First-principles data

CsO (Fm-3m, cubic), under 1 GPa
functional: MACE-MPA-0 (machine-learned potential)
volume: 29.8 Å³/atom
experiment: CsO (Immm) at ambient pressure: volume = 26.11 Å³/atom (diffraction)

AuAlGa (F-43m)
functional: MACE-MPA-0 (machine-learned potential)
volume: 19.0 Å³/atom

Ga3Al2PAs4 (R3m), -1% uniaxial strain along [0001]
functional: MACE-MPA-0+D3(BJ) (machine-learned potential)
volume: 22.2 Å³/atom

Se (Pbam, orthorhombic)
functional: PET-MAD-S 1.6 (machine-learned potential)
volume: 26.3 Å³/atom
experiment: Se (P21/c): volume = 30.13 Å³/atom (diffraction)

NiIn2S4 (Fd-3m)
functional: PET-OMat-S (machine-learned potential)
volume: 20.9 Å³/atom

Cs2NaYCl6 (Fm-3m, cubic)
functional: PET-OMat-S (machine-learned potential)
volume: 32.4 Å³/atom
experiment: volume = 30.97 Å³/atom (diffraction)

MnCoNi6 (P4/mmm, tetragonal), -3% [110] uniaxial strain
functional: PET-OMat-S (machine-learned potential)
volume: 10.9 Å³/atom

Cu2ScAlO4 (C2/m, monoclinic)
functional: PBE
volume: 11.7 Å³/atom

BeSeO4 (I-4, tetragonal)
functional: r2SCAN
volume: 12.9 Å³/atom

CuSnZn2O4 (C2/m, monoclinic)
functional: PET-OMat-S (machine-learned potential)
volume: 13.3 Å³/atom

delta-Ni2Si
functional: PBEsol
volume: 10.6 Å³/atom
experiment: volume = 10.92 Å³/atom (diffraction)

SrAl2TiO6 (P4/mmm, tetragonal)
functional: r2SCAN
volume: 9.8 Å³/atom

Ag2ClI (R-3m, rhombohedral)
functional: PET-OMat-S (machine-learned potential)
volume: 25.6 Å³/atom

Sr2Ca2As2O (Cmm2), +2% biaxial strain in the (100) plane
functional: r2SCAN
volume: 25.9 Å³/atom

ZrTiO4 (Pmma, orthorhombic)
functional: AM05
volume: 12.8 Å³/atom

NaTaO3 (R-3, rhombohedral)
functional: SevenNet-l3i5 (machine-learned potential)
volume: 13.3 Å³/atom
experiment: NaTaO3 (Pnma): volume = 12.54 Å³/atom (diffraction)

TiHf2C2N (I4mm), -1.5% uniaxial strain along [110]
functional: MACE-MPA-0 (machine-learned potential)
volume: 11.4 Å³/atom

ZrSnS4 (P3m1, trigonal)
functional: PBE+D3(BJ)
volume: 22.4 Å³/atom

Ti3NbSe8 (Pm-3m, cubic), under 4.5 GPa
functional: PET-OMat-S (machine-learned potential)
volume: 20.2 Å³/atom

AuBr (P42/ncm), +1% uniaxial strain along [100]
functional: PBE+D3(BJ)
volume: 27.3 Å³/atom
experiment: unstrained AuBr (P42/ncm): volume = 28.02 Å³/atom (diffraction)

NbSnS2 (P63/mmc, hexagonal), under 6 GPa
functional: PBEsol
volume: 19.1 Å³/atom
experiment: NbSnS2 (P63/mmc) at ambient pressure: volume = 20.78 Å³/atom (diffraction)

SnSiO4 (Cmmm, orthorhombic)
functional: MACE-MPA-0 (machine-learned potential)
volume: 10.2 Å³/atom

B13Ge2 (R-3m, rhombohedral)
functional: PBE
volume: 9.4 Å³/atom

Li5AgO2S (P4/mmm, tetragonal), -1.5% [100] uniaxial strain
functional: MACE-MPA-0 (machine-learned potential)
volume: 13.8 Å³/atom

Nb2S2TeSe (R3m, rhombohedral), ε_biax = -0.75% in the (0001) plane
functional: PBE+D3(BJ)
volume: 20.5 Å³/atom

Pt3NiGe2Si2 (Pm, monoclinic), ε_biax = +1.6% in the (010) plane
functional: SevenNet-0 (machine-learned potential)
volume: 15.4 Å³/atom

MgCoAu (Amm2, orthorhombic), under 5 GPa
functional: r2SCAN
volume: 15.0 Å³/atom

Ti2CdSi (Imma, orthorhombic)
functional: PBEsol
volume: 15.9 Å³/atom

TiAsCl (P3m1, trigonal)
functional: PBE+D3(BJ)
volume: 20.4 Å³/atom

Au2CoSiO4 (Pc, monoclinic)
functional: PBE+U
volume: 14.7 Å³/atom

In4P2AsSb (R3m)
functional: r²SCAN+D3(BJ)-ATM+SOC
volume: 28.3 Å³/atom

CuAuO2 (R-3m, rhombohedral)
functional: PBEsol
remark: doubtful
volume: 11.7 Å³/atom